DFT results

[PBEsol] Cu3CaO4 (Pm-3n, No. 223): calculated band gap = 0.0 eV
[rVV10] C17H10N5O8Se4 (P-1, No. 2): lowest optical phonon at the zone centre (negative if imaginary) = 21.99 cm⁻¹
[HSE12] AgCNSe (Pnnm), -2.4% biaxial strain in the (010) plane: calculated band gap = 3.5 eV
[r2SCAN] La2MgSiO6 (R-3, No. 148): hole mass (harmonic mean over directions) = 1.778 m_e
[r2SCAN-L] In3AlMo2Sc (Cm, No. 8) (remark: doubtful: it includes the strain energy of another functional's geometry): energy relative to the Fmm2 order = 1.092 meV/atom
[PBEsol] NiCaO3 (Pm-3m, No. 221) (remark: doubtful): density of states within about 0.2 eV of the Fermi level = 1.132 states/eV per atom, shear modulus (Hill average) = 32.08 GPa, Young's modulus (Hill average) = 90.60 GPa, elastic constant C11 = 184.4 GPa, elastic constant C12 = 165.7 GPa, elastic constant C44 = 68.25 GPa
[PBEsol] AlCu3Nb (Cmcm, No. 63), uniaxially strained by -1.5% along [001]: density of states within about 0.2 eV of the Fermi level = 0.461 states/eV per atom, energy relative to the unstrained cell = 0.727 meV/atom, uniaxial stress, positive in tension = -1.317 GPa
[LDA] Hf2ReCo3 (P63/mmc): energy of formation = -0.5 eV/atom
[HSE06+D3(BJ)] C4H8N10O8 (P-1, No. 2), +3% (001) biaxial strain (remark: doubtful): hole mass (harmonic mean over directions) = 6.245 m_e
[r2SCAN] AlGa2ScN4 (Pm, No. 6): shortest distance from Sc to its first shell of neighbours = 2.032 Å, longest distance from Sc to its first shell of neighbours = 2.140 Å
[AM05] Cu2SrO2 (I4_1/amd, No. 141), +2% (001) biaxial strain: calculated smallest direct gap = 1.788 eV; vs experimental value: unstrained Cu2SrO2 (I41/amd): band gap 3.3 eV
[HSE06] InCuAu2 (I-4m2, No. 119): calculated band gap = 0.0 eV
[evGW@r2SCAN] Ag2CaS2 (P-3m1, No. 164), under 20 GPa pressure: calculated band gap = 2.3 eV
[PBEsol] TiTa4Fe5 (P4/mmm), +2.4% biaxial strain in the (001) plane (remark: doubtful): density of states within about 0.2 eV of the Fermi level = 0.791 states/eV per atom, spin polarisation near the Fermi level = 69.68 %, energy relative to the unstrained cell = 15.89 meV/atom
[r2SCAN] PtIrSi2 (Pmc2_1, No. 26): calculated band gap = 0.0 eV
[TM] PdS2 (Pnnm), +3.6% biaxial strain in the (100) plane: volume = 18 Å³/atom; vs experimental value: unstrained PdS2 (Pbca): volume 18.99 Å³/atom (diffraction)